Calculated properties

Q: What does r2SCAN0 give for Co3Al2Si3O12 (space group No. 230)?
A: The theoretical energy band gap is 6.8 eV.

Q: What does HSE06+D3 give for hexagonal perovskite Ba5Ta4O15?
A: The theoretical energy band gap is 4.6 eV.
As measured, Ba5Ta4O15 (P-3m1) has a band gap of 4.5 eV (powder, diffuse reflectance).

Task: estimate the HISS result for pyrochlore AgSbO3 (on the r2SCAN structure).
Answer: theoretical energy band gap 3.1 eV
Measurements on it find an optical gap of 2.3 eV (at room temperature, by spectroscopic ellipsometry, on a polished pressed pellet).

Q: What does PBE+D3 give for KInS2 (space group No. 15)?
A: The theoretical energy band gap is 2.2 eV.

Q: What does mBJ give for Cs3Bi2I6Cl3 (space group P-3m1) (on the r2SCAN+rVV10 structure)?
A: The theoretical energy band gap is 2.6 eV.
Experiment gives it an optical gap of 2.07 eV.

Task: estimate the PBE+U result for Li2MoO3(TeO3) (space group No. 14).
Answer: theoretical energy band gap 3.1 eV

Q: What does r2SCANh give for AgPd(IO3)3 (space group No. 2)?
A: The theoretical energy band gap is 2.9 eV.

Task: estimate the rev-vdW-DF2 result for marcasite FeTe2 (space group No. 58).
Answer: theoretical energy band gap 0.0 eV
Experiment gives FeTe2 (Pnnm) a band gap of 0.92 eV (marcasite, polycrystal, thermal gap, from data above 600 K).

Q: What does r2SCAN with spin-orbit coupling give for SrMgSnSe4 (space group No. 43) (on the r2SCAN+rVV10 structure)?
A: The theoretical energy band gap is 2.3 eV.
Experiment gives SrMgSnSe4 (orthorhombic) a band gap of 1.8 eV.

Q: What does r2SCAN0 give for wurtzite GaN (space group No. 186)?
A: The theoretical energy band gap is 4.3 eV.
When GaN (P63mc) is measured, the band gap is 3.45 eV (298 K, direct).

Task: estimate the mTASK result for rock-salt RbBr (space group Fm-3m) (on the r2SCAN+rVV10 structure).
Answer: theoretical energy band gap 8.9 eV
In experiments on RbBr (Fm-3m), the band gap is 7.4 eV (rocksalt).

Q: What does G0W0@HSE06 give for CsB3O5 (space group P212121) (on the r2SCAN structure)?
A: The theoretical energy band gap is 9.2 eV.
Experimentally, CsB3O5 (P212121) has an optical gap of 7.42 eV (absorption edge).